crystal & space group & system & theory & remark & result & experiment \\
\hline
NaBaAs & F-43m & - & DFT (PBEsol) & - & lowest Γ-point phonon frequency excluding acoustic modes (imaginary reported as negative) 131.8 1/cm; ε∞ (isotropic average) 6.923; mean κ_lat (T = 300 K) 2.092 W/mK; average κL at room temperature (isotopically pure) 2.095 W/mK; orientationally averaged refractive index in the long-wavelength limit 2.631; extraordinary minus ordinary refractive index 0.000 & - \\
Zn3SeC3 & P-6m2 & - & DFT-LDA & - & enthalpy of formation 0.8 eV atom⁻¹ & - \\
CaFe2Al3 & P4/mmm & on the lattice of CaRu2Al3 & DFT (PBEsol) & - & lowest Γ-point phonon frequency excluding acoustic modes (imaginary reported as negative) 126.9 1/cm & - \\
Pb2FeNbO6 & Fm-3m & - & r2SCAN meta-GGA & not the ground state & calculated Eg 1.1 eV & PbFe0.5Nb0.5O3 (perovskite, Cm): band gap 2.55 eV (powder, UV-Vis spectroscopy) \\
MnAu2Ga & Fm-3m & - & r2SCAN meta-GGA & - & a 6.405 Å; ρ_calc 13.11 g/cm³; average nearest-neighbor distance 2.773 Å; shortest bond length from Au to its first coordination sphere 2.773 Å; maximum first-shell Au–neighbour separation r_max 2.773 Å & - \\
In5AlGa2N8 & Cm & - & r2SCAN meta-GGA & - & ρ_calc 6.433 g/cm³; average nearest-neighbor distance 2.011 Å; a 22.23 Å; lattice parameter b 3.375 Å; unit cell dimension c 5.890 Å; β (conventional cell) 95.20 deg & - \\
NbW3 & Immm & at 8 GPa & HISS & - & D(E) averaged from about 0.2 eV below to about 0.2 eV above EF 0.286 states/eV per atom; average vF 9.239 10⁵ m/s & - \\
HgGaAsS & R3m & - & PET-MAD-S 1.6 (machine-learned potential) & - & shear modulus (VRH average) 29.09 GPa; Hill-averaged Young's modulus 74.98 GPa; elastic tensor component C11 95.22 GPa; elastic tensor component C12 35.19 GPa; elastic tensor component C13 36.58 GPa; elastic tensor component C33 131.6 GPa & - \\
In4Bi & P-3m1 & +1.6% uniaxial strain along [1-100], other dimensions held & HSE06 hybrid DFT & - & D(E) averaged from about 0.2 eV below to about 0.2 eV above EF 0.378 states/eV per atom; total energy per atom referenced to zero strain 1.295 meV atom⁻¹; axial stress under uniaxial loading (tensile positive) 0.911 GPa & - \\
PdF2-type MgF2 & - & - & r2SCAN meta-GGA & - & a 4.918 Å; ρ_calc 3.479 g/cm³; average nearest-neighbor distance 2.009 Å; shortest bond length from Mg to its first coordination sphere 2.009 Å; maximum first-shell Mg–neighbour separation r_max 2.009 Å & MgF2 (sellaite, P42/mnm): density 3.15 g/cm³ (given as specific gravity) \\
MoTa2W3 & P2/m & - & DFT (PBEsol) & without LO-TO splitting & highest optical phonon frequency at Γ 231 1/cm & - \\
TaVGa & Imma & -1% biaxial strain in the (100) plane & PBEsol+DMFT & - & max. long-lived d moment (PM state) 0.224 Bohr magnetons; instantaneous d-shell moment (maximum over sites) 1.865 Bohr magnetons; quasiparticle mass enhancement 1.170 & - \\
wurtzite CdS & P63mc & +2% uniaxial strain along [11-20] & PET-OMAD-S (machine-learned potential) & - & total energy per atom referenced to zero strain 1.471 meV atom⁻¹; axial stress under uniaxial loading (tensile positive) 0.961 GPa & - \\
Ca2Co3Pt & R-3m & - & DFT (PBEsol) & without LO-TO splitting & highest optical phonon frequency at Γ 249 1/cm & - \\
GaCoF6 & R-3 & - & r2SCAN meta-GGA & - & ρ_calc 4.324 g/cm³; a 4.946 Å & - \\
Au2CrO2 & P-3m1 & +1% biaxial strain in the (0001) plane & MS-PBEl & - & spin polarization around the Fermi energy 84.59 %; largest local spin magnetic moment μ_spin 2.701 Bohr magnetons & - \\
Sc2InGa2N5 & C2/m & - & PET-OMAD-S (machine-learned potential) & - & incompressibility 194 GPa & - \\
Sn4GeTe5 & I4 & - & HISS & - & electron effective mass m* 0.21 m_e & - \\
Hf2SiGe3N8 & C2/m & - & r2SCAN meta-GGA & - & volume per atom 11 Å^3/atom & - \\
Cd2Zn3O5 & Cm & +1.2% uniaxial strain along [100] & DD-RSH-CAM & - & calculated minimum vertical band gap 2.447 eV & Cd0.4Zn0.6O (alloy, wurtzite, P63mc): optical gap 2.95 eV (direct, electrodeposited polycrystalline film, optical transmission) \\
TaCoCu4 & F-43m & on the lattice of TaIrCu4 & DFT (PBEsol) & - & magnetization M 0.0 μB/atom & - \\
Ag2CdGeS4 & I-42m & +1% uniaxial strain along [100] & PET-OMat-S (machine-learned potential) & without LO-TO splitting & highest optical phonon frequency at Γ 343 1/cm & - \\
CdIn4P4Se & R3m & - & r2SCAN meta-GGA & - & volume per atom 26 Å^3/atom & - \\
Mg2SeTe & R3m & -1.2% biaxial strain in the (0001) plane & vdW-DF-cx & - & calculated Eg 1.8 eV & - \\
Be2ZnCdSe4 & I-4 & - & PET-OMAD-S (machine-learned potential) & - & incompressibility 65 GPa & - \\
Sc2Te & I4/mmm & - & DFT-LDA & - & enthalpy of formation -0.9 eV atom⁻¹ & - \\
Mg3Mn2HgS6 & P3m1 & - & r²SCAN+rVV10 & not the ground state & electron effective mass m* 0.33 m_e & - \\
Nb3In & Cmmm & - & DFT (PBEsol) & - & ρ(300 K) 26 uOhm cm & - \\
ZnCdS2 & P-4m2 & - & r2SCAN meta-GGA & - & static dielectric constant ε0 9 & - \\
B4AlN2As3 & R3m & - & DFT (PBEsol) & - & calculated Eg 0.0 eV & - \\
TaAl4 & I4/m & - & DFT-LDA & - & D(E) averaged from about 0.2 eV below to about 0.2 eV above EF 0.553 states/eV per atom & - \\
HgTl2PbBr4 & C2/m & -2.25% biaxial strain in the (010) plane, other dimensions held & SOGGA & - & calculated Eg 1.6 eV & - \\